formula	space group	case	measured	theory	remark	result
Ca$_{6}$HfSe$_{7}$S	I4mm, #107	-	-	MACE-MPA-0 (machine-learned potential)	-	E$_{f}$ -1.92 eV per atom
Y2HfP3	I4/mmm	-	-	r²SCAN	-	cell volume per atom 20.9 Å³ per atom
MgNaAgSnS$_{4}$	I-4, #82	-	-	r²SCAN	-	calculated E$_{g}$ (direct) 1.914 eV
In$_{2}$Ga$_{3}$As$_{4}$Sb	R3m, #160	-2% biaxial strain in the (0001) plane	-	r²SCAN	-	cell volume per atom 25.5 Å³ per atom
Ti2Ir	I4/mcm	-	-	PET-MAD-S 1.6 (machine-learned potential)	doubtful: the cell is unstable against strain in DFT	bulk modulus K 144 GPa
scheelite-type SrMoO4	I41/a	-	volume 14.59 Å³/atom (diffraction)	r2SCAN-L	-	cell volume per atom 14.7 Å³ per atom
Ta$_{4}$WRe	P4/mmm, #123	-	-	r²SCAN	-	density 17.83 g/cm³; ⟨d$_{NN}$⟩ 2.768 angstrom; unit-cell parameter a 3.216 angstrom; c 9.845 angstrom; average distance from the Re site to its 8 nearest neighbors 2.760 angstrom
Si$_{2}$GeSn	Fmm2, #42	+0.5% uniaxial strain along [001]	-	LDA	-	cell volume per atom 25.1 Å³ per atom
double perovskite MgLa$_{2}$GeO$_{6}$	-	-	-	PBEsol	-	frequency of the lowest Γ-point optical mode (negative values denote imaginary frequencies) 23.30 cm-1; ε$_{∞}$ (isotropic average) 4.779; orientationally averaged refractive index in the long-wavelength limit 2.186
Ni$_{3}$Au$_{2}$Bi	P-6m2, #187	-	-	r²SCAN	without LO-TO splitting	highest-frequency Γ mode without LO–TO splitting 243 cm-1
TiRu$_{2}$RhAl$_{2}$	P4mm, #99	-	-	r²SCAN	-	intrinsic resistivity at 300 K 8.3 μΩ-cm
In2PAs	P-4m2	-	-	PET-OMAD-S (machine-learned potential)	without LO-TO splitting	highest-frequency Γ mode without LO–TO splitting 311 cm-1
CsRb$_{3}$Br$_{3}$I	Amm2, #38	-	-	PBEsol	-	cell volume per atom 43.9 Å³ per atom
Pb$_{3}$Hg$_{2}$SSe$_{4}$	R3m, #160	-	-	BEEF-vdW	-	E$_{f}$ -0.28 eV per atom
TiTaNbC3	P-3m1	-	-	PET-OMat-S (machine-learned potential)	-	single-crystal elastic constant C44 196.4 GPa; ν (Hill average) 0.238; polycrystalline longitudinal sound velocity 7.556 km s⁻¹; S-wave velocity of the polycrystalline material 4.433 km s⁻¹; Debye temperature (elastic) 658.5 K
LaGaOS$_{2}$	Pbcm, #57	-	-	r²SCAN	-	unit-cell parameter a 5.790 angstrom; unit-cell parameter b 11.51 angstrom; c 5.573 angstrom; density 5.163 g/cm³; ⟨d$_{NN}$⟩ 2.154 angstrom; average S nearest-neighbor distance 2.232 angstrom
Mg$_{2}$Cd$_{3}$HgSe$_{6}$	P3m1, #156	-	-	PBEsol	-	bulk modulus K 50 GPa
Mo$_{8}$Al$_{3}$B	P422, #89	-	-	r²SCAN	-	cell volume per atom 14.5 Å³ per atom
Hg$_{3}$Ag	Cmmm, #65	-	-	LDA	doubtful: it relaxed to a cell whose proportions differ from the given one's by over 8%; without LO-TO splitting	highest-frequency Γ mode without LO–TO splitting 176 cm-1
CSi$_{7}$	R3, #146	-	-	r²SCAN	doubtful: the cells may differ in a second way, such as a distortion that only some of them made, so their differences needn't come from the stated change	density of electronic states g(E) within roughly 0.2 eV on either side of the Fermi level 0.132 states/eV per atom
RaSr$_{2}$Se$_{3}$	P-3m1, #164	+1% biaxial strain in the (11-20) plane	-	r²SCAN	-	low-frequency dielectric constant 11.6
NaLaAuP	F-43m, #216	-	-	PBEsol	-	m$_{e}$* 0.14 m₀
TiPtAl$_{2}$	P4/mmm, #123	-	-	LDA	-	density of electronic states g(E) within roughly 0.2 eV on either side of the Fermi level 0.363 states/eV per atom; average v$_{F}$ 3.651 10⁵ m/s; free-carrier plasma energy in the c direction 4.003 eV; ρ$_{0λ}$ averaged over transport directions 20.57 10⁻¹⁶ Ω m²; in-plane ρλ product 22.23 10⁻¹⁶ Ω m²; c-axis resistivity–mean free path product 17.89 10⁻¹⁶ Ω m²
CsRbNaAlH6	F-43m	+0.5% biaxial strain in the (001) plane	-	PET-MAD-S 1.6 (machine-learned potential)	-	cell volume per atom 15.2 Å³ per atom